First-principles data

Crystal & Symmetry & measured & Functional & Volume per atom [Å3/atom] \\
\hline
Sn$_2$HgGe$_4$SiAs$_2$ & I$\bar{4}$m2 & - & r²SCAN & 25.9 \\
AlCrP2O2N4 & P21/m & - & r²SCAN & 9.1 \\
Ca3WO6 & P21/c & volume = 12.91 Å³/atom (diffraction) & r²SCAN & 12.8 \\
Ba3AlN3 & P21/c & - & r²SCAN & 19.7 \\
lanthanum gallium antimonide (La$_6$Ga$_{24}$Sb$_{29}$) & P$\bar{3}$m1 & - & r²SCAN & 30.0 \\
In$_2$Ni$_3$S$_2$ shandite & - & - & r²SCAN & 16.1 \\
potassium lithium telluride (K$_7$LiTe) & P$\bar{6}$m2 & - & r²SCAN & 61.8 \\
copper zinc selenide (CuZnSe$_2$) & R3m & - & r²SCAN & 21.4 \\
Li2ZnSnS4 & I-4 & - & r2SCAN+rVV10 & 21.0 \\
pyrochlore lutetium titanate & - & - & GGA-PBEsol & 11.2 \\
Be2SiS4 & I-42m & - & r2SCAN+rVV10 & 16.9 \\
BiNiO3 & P21/m & - & r2SCAN+U & 11.6 \\